Computed values

Task: estimate the PBEsol result for AsB3O6 [C2].
Answer: electron effective mass m* 1.38 m_e

Q: What does MACE-MPA-0 (machine-learned potential) give for MgZn2In2Se6 [P1] (remark: without LO-TO splitting)?
A: The ω_max(Γ) is 279 cm-1.

Task: estimate the optB88-vdW result for Sr4PbTe3Se2 [Cm] (remark: doubtful: it includes the strain energy of another functional's geometry).
Answer: formation enthalpy -1.79 eV/atom

Task: estimate the r2SCAN result for K3RbSr4Bi4 [I4mm].
Answer: highest Gamma-point phonon wavenumber of the calculated cell 147.4 cm-1 and mixing energy relative to RbSrBi and KSrBi in the P4/nmm structure 0.816 meV/atom

Task: estimate the PBEsol result for CaMg2As2 [P-3m1].
Answer: arithmetic mean of the Voigt and Reuss shear moduli 38.08 GPa, Young's modulus (Voigt–Reuss–Hill average) 92.30 GPa, single-crystal elastic constant C11 107.7 GPa, single-crystal elastic constant C12 35.68 GPa and single-crystal elastic constant C13 27.34 GPa

Q: What does PET-OMat-S (machine-learned potential) give for α-ZrSi [Pnma]?
A: The mean atomic volume is 17.7 Å^3/atom.
Measurements on ZrSi (Pnma) find a volume of 17.41 Å³/atom (diffraction).

Q: What does HSE06 give for MnInSn [I4mm] (remark: doubtful: the cell is unstable against strain in DFT)?
A: The single-crystal elastic constant C11 is 81.14 GPa, the single-crystal elastic constant C12 is 29.00 GPa, the single-crystal elastic constant C13 is 39.89 GPa, the single-crystal elastic constant C33 is 58.73 GPa and the single-crystal elastic constant C44 is -105.0 GPa.

Q: What does PET-OMAD-S (machine-learned potential) give for VGe2 [I4/mmm]?
A: The bulk modulus B is 139 GPa.

Q: What does r2SCAN give for Ir4BiSb3P4 [P1] (remark: doubtful)?
A: The hole effective mass (harmonic mean over directions) is 0.246 m_e.

Q: What does AM05 give for NbFeIr6 [P-6m2] (remark: not the ground state)?
A: The electronic density of states near the Fermi level (within about 0.4 eV) is 0.769 states/eV per atom, the near-EF spin polarization is 26.17 % and the maximum spin magnetic moment on a single atom is 2.719 μB.

Q: What does LDA give for RbNa2H3 [Immm]?
A: The mean atomic volume is 16.7 Å^3/atom.

Q: What does PBEsol give for CsYSnCl6 [P312] (-2.25% biaxial strain in the (0001) plane)?
A: The strain energy is 3.098 meV/atom and the average in-plane stress (tensile positive) is -0.593 GPa.

Q: What does HSE06 give for Pb5HgSe4Te2 [P-6m2]?
A: The formation enthalpy is -0.36 eV/atom.

Q: What does GFN1-xTB (tight binding) give for InGaN2 [P3m1]?
A: The mean atomic volume is 15.0 Å^3/atom.

Task: estimate the r²SCAN+D3(BJ) result for gamma-TaNO.
Answer: static dielectric constant ε0 33.6

Q: What does HSE06 give for Rb2ZrCl4Br2 [I4/m]?
A: The formation enthalpy is -2.04 eV/atom.